Formula & Symmetry & Theory & Remark & Result & experiment \\
\hline
KCuCl$_3$ & C2/m & r²SCAN+rVV10 & - & largest atomic moment 0.41 μB; magnetisation 0.00 T; lead of parallel spins over the best other order -48.8 meV per magnetic atom & - \\
CaFeAs$_2$ & P2$_1$/m & DFT (r2SCAN) & - & largest atomic moment 2.86 μB; magnetisation 0.00 T; lead of parallel spins over the best other order -238 meV per magnetic atom & - \\
Cs3FeCl5 & Cmcm & r²SCAN+rVV10 & the magnetic order is undecided & largest atomic moment 3.49 μB; magnetisation 0.17 T; lead of parallel spins over the best other order 0.0 meV per magnetic atom & - \\
Sr$_2$FeO$_4$ & C2/m & r²SCAN+U & - & largest atomic moment 3.66 μB; magnetisation 0.00 T; lead of parallel spins over the best other order -16 meV per magnetic atom & Sr2FeO4 (I4/mmm): ordered moment = 3.5 μB (for Fe, the largest in a cycloid that falls to 1.9 μB, at 1.8 K, by neutron diffraction, on a powder) \\
BaLaCoMnO6 & P-1 & r²SCAN+U & - & largest atomic moment 2.94 μB; magnetisation 0.00 T; lead of parallel spins over the best other order -4 meV per magnetic atom & - \\
LiNiPd$_2$ & P2/m & DFT (r2SCAN) & - & largest atomic moment 0.92 μB; magnetisation 0.00 T; size of the spin polarisation at Fermi level 0.0 %; lead of parallel spins over the best other order -6 meV per magnetic atom & - \\
Li5V4O9 & Cm & r²SCAN+U & - & largest atomic moment 1.48 μB; magnetisation 0.08 T; lead of parallel spins over the best other order -13.3 meV per magnetic atom & - \\
Rb$_2$NaTiF$_6$ & Immm & r²SCAN+U & the magnetic order is undecided & largest atomic moment 0.72 μB; magnetisation 0.08 T; lead of parallel spins over the best other order 0.0 meV per magnetic atom & - \\
Ti3HgH3 & Pm-3n & DFT (r2SCAN) & - & largest atomic moment 0.22 μB; magnetisation 0.20 T; size of the spin polarisation at Fermi level 55 %; lead of parallel spins over the best other order 10 meV per magnetic atom & - \\
Cu$_5$Au$_4$O$_{11}$ & C2 & DFT (r2SCAN) & the magnetic order is undecided & largest atomic moment 0.57 μB; magnetisation 0.00 T & - \\
CaMg$_2$FeNi$_8$ & R$\bar{3}$m & DFT (r2SCAN) & - & largest atomic moment 2.92 μB; magnetisation 0.49 T; size of the spin polarisation at Fermi level 53 %; lead of parallel spins over the best other order 17 meV per magnetic atom & - \\
UHgP & P6$_3$/mmc & DFT (PBE) & - & largest atomic moment 2.44 μB; magnetisation 0.52 T; size of the spin polarisation at Fermi level 67 %; lead of parallel spins over the best other order 7 meV per magnetic atom & - \\